Simulation summary

| compound | symmetry | system | method | remark | theoretical largest spacing between adjacent energy levels near the Fermi level [eV] | theoretical energy gap between occupied and unoccupied states [eV] | experimental value |
|---|---|---|---|---|---|---|---|
| BrCl | Cmcm | neutral Br vacancy, 32-atom cell | SOGGA11 | doubtful: the moment doesn't fit the electron count, so bands are partly filled on this k-mesh | 1.894 | 0.000 | - |
| kesterite Cu2ZnGeS4 | - | Au atom occupying a Ge lattice site (AuGe), on 1 of 5 sublattice sites | r2SCAN+SOC | - | 0.737 | 0.000 | undoped Cu2ZnGeS4 (I-4): band gap = 2.25 eV (single crystal, spectroscopic ellipsometry at room temperature) |
| NaCdAs | F-43m | - | N12-SX | - | 0.438 | 0.438 | - |
| wurtzite ZnS | - | - | WC | - | 2.092 | 2.092 | band gap = 3.87 eV |